At the HSE06 hybrid DFT level, AuBSe2 in Pna2_1 shows a calculated E_g^dir of 2.43 eV, a calculated band gap with SOC of 2.38 eV, a density ρ of 7.70 g cm⁻³ and an E_compound − E_competing phases of 194 meV per atom.

At the r2SCANh level, KNbO2 in P6_3/mmc shows a calculated E_g^dir of 2.27 eV, a calculated band gap with SOC of 1.88 eV, a density ρ of 5.43 g cm⁻³ and an E_compound − E_competing phases of 15 meV per atom.

At the HSE06 hybrid DFT level, Mg4P6N12Te in P1 shows a calculated E_g^dir of 4.62 eV.

According to HSE06 hybrid DFT, Ca3Lu2Ta2Mo3O20 in C2/c has a calculated E_g^dir of 4.80 eV, a density ρ of 6.33 g cm⁻³ and an E_compound − E_competing phases of 14 meV per atom.

At the HSE06 hybrid DFT level, Ca2HgSb2 in Cmc21 shows a calculated E_g^dir of 0.56 eV.

At the HSE06 hybrid DFT level, LaMg2NbN4 in I-42m shows a calculated E_g^dir of 3.81 eV and a calculated band gap with SOC of 3.65 eV.

According to HSE06 hybrid DFT, Sc2Au3Sb3 in Imm2 has a calculated E_g^dir of 0.72 eV.

At the HSE06 hybrid DFT level, Na3Sm4BiRh5Ta3O24 in P2_1/m (remark: 4f levels left out) shows a calculated E_g^dir of 2.24 eV.

According to r2SCAN+rVV10, Ba2CuBi in Fm-3m has a calculated E_g^dir of 0.78 eV.

According to r2SCAN+rVV10, BaCu2O4 in Fmmm has a calculated E_g^dir of 1.40 eV and a calculated band gap with SOC of 0.99 eV.

At the HSEsol level, ZnSi3P2 in I-4m2 shows a calculated E_g^dir of 0.63 eV and a density ρ of 3.06 g cm⁻³.

According to r2SCAN+rVV10, ordered MgTe0.8S0.2 in I-4m2 has a calculated E_g^dir of 2.77 eV.

According to HSE06 hybrid DFT, Na2Ba3Zr(PO4)4 in P-3 has a calculated E_g^dir of 4.08 eV.

According to HSE06 hybrid DFT, LiAlW2Si3N8 in Pm has a calculated E_g^dir of 2.29 eV and a calculated band gap with SOC of 2.20 eV.

According to HSE06 hybrid DFT, MgSnN2 in I-42d has a calculated E_g^dir of 2.21 eV and a calculated band gap with SOC of 2.20 eV. In experiments on MgSnN2 (alloy, Fm-3m), the band gap is 2.3 eV.

At the HSE06 hybrid DFT level, HfSnCl6 in R-3 shows a calculated E_g^dir of 3.67 eV and a calculated band gap with SOC of 3.51 eV.

According to HSE06 hybrid DFT, RbTlO2 in R-3m has a calculated E_g^dir of 2.16 eV and a calculated band gap with SOC of 2.02 eV.

According to HSE06 hybrid DFT, MgAl2SiN4 in Pmn21 has a calculated E_g^dir of 5.81 eV, a density ρ of 3.22 g cm⁻³ and an E_compound − E_competing phases of 4 meV per atom.

According to HSE06 hybrid DFT, NaFeAlH6 in P4_2/mmc has a calculated E_g^dir of 2.96 eV.

According to HSE06 hybrid DFT, PbHf3O8 in P2 has a calculated E_g^dir of 4.13 eV, a density ρ of 9.59 g cm⁻³ and an E_compound − E_competing phases of 34 meV per atom.

According to r2SCAN+U, Nb2V4O9 in Pbcn has a calculated E_g^dir of 1.15 eV and a calculated band gap with SOC of 1.13 eV.

According to HSE06 hybrid DFT, MgBe4S5 in P21 has a calculated E_g^dir of 5.03 eV.

At the HSE06 hybrid DFT level, ZnSnN2 in P-4m2 shows a calculated E_g^dir of 1.11 eV and a calculated band gap with SOC of 1.11 eV.

According to HSE06 hybrid DFT, NbP2S8 in P-4n2 has a calculated E_g^dir of 2.57 eV, a density ρ of 2.37 g cm⁻³ and an E_compound − E_competing phases of 12 meV per atom.

According to HSE06 hybrid DFT, MgAl2Te4 in I-42m has a calculated E_g^dir of 2.29 eV.

At the HSE06 hybrid DFT level, Hf3ON3Cl in R-3m shows a calculated E_g^dir of 3.46 eV.

At the HSE06 hybrid DFT level, GdSiBO5 in P2_1/c shows a calculated E_g^dir of 6.88 eV and a calculated band gap with SOC of 6.66 eV.

At the HSE06 hybrid DFT level, CsYO2 in R-3m shows a calculated E_g^dir of 4.20 eV and a calculated band gap with SOC of 3.99 eV.

At the r2SCAN+D4 level, SbTeI in C2/m shows a calculated E_g^dir of 1.39 eV.

At the HSE06 hybrid DFT level, Ga2SbP in I-42d shows a calculated E_g^dir of 1.60 eV.

According to HSE06 hybrid DFT, KZnP in P63/mmc has a calculated E_g^dir of 1.76 eV.

According to HSEsol, SrSb2Te6Se4 in C2221 has a calculated E_g^dir of 1.19 eV, a calculated band gap with SOC of 0.79 eV, a density ρ of 5.55 g cm⁻³ and an E_compound − E_competing phases of 162 meV per atom.